Computed values

Task: estimate the DFT-PBEsol result for delafossite copper scandium oxide (R3̄m).
Answer: mass density 4.65 g/cm³ and E_hull (compound itself excluded from the hull) 17 meV/atom

Q: What does r2SCAN+U give for ilmenite nickel titanium oxide?
A: The lowest zone-centre optical mode frequency is 193 cm^-1.

Task: estimate the r2SCAN+rVV10 result for Hg₂GeSiP₄ (I4̄).
Answer: net spin moment 0.0 μB/atom

Q: What does DFT (r2SCAN) give for the (01-12) surface of Ag6Zn7 (R-3m)?
A: The WF is 4.4 eV.

Task: estimate the hybrid DFT (HSE06) result for α-bismuth trioxide (P2₁/c).
Answer: average volume per atom 17 Å^3/atom
When it is measured, the volume is 16.51 Å³/atom (diffraction).

Q: What does PET-MAD corrected by r2SCAN give for MgSi₂₃ (Pm3̄n) (temperature: 1200)?
A: The CTE anisotropy Δα (max − min over a, b and c) between 300 K and 1200 K, from MD using a DFT-corrected force field is 0.0 ×10⁻⁶ K⁻¹.

Task: estimate the DFT (r2SCAN) result for the (201) surface plane of ZrSb (P2₁3).
Answer: WF 4.0 eV

Task: estimate the DFT (r2SCAN) result for the (112̄1) surface plane of Zn₃La₃Ge₂SbO₁₄ (P3).
Answer: surface energy per unit area 1.1 J/m^2

Task: estimate the DFT (r2SCAN) result for the (001) surface plane of Ni₂Co₇ (Cmcm).
Answer: surface energy per unit area 2.2 J/m^2

Q: What does DFT (r2SCAN) give for the (101̄3) surface plane of Zr₃Mg₂O₈ (P6₃mc)?
A: The surface energy per unit area is 1.2 J/m^2.

Q: What does DFT (r2SCAN) give for Cu₆ScSi₂ (P4/mmm)?
A: The mass density is 6.75 g/cm³, the E_hull (compound itself excluded from the hull) is 39 meV/atom, the cohesive energy is 4.34 eV per atom and the Fermi-level density of states is 0.33 per eV per atom.

Task: estimate the DFT (r2SCAN) result for Ta₂CaN₃ (P6₃/mcm).
Answer: modulus of rigidity (G) 185 GPa and Young's modulus 452 GPa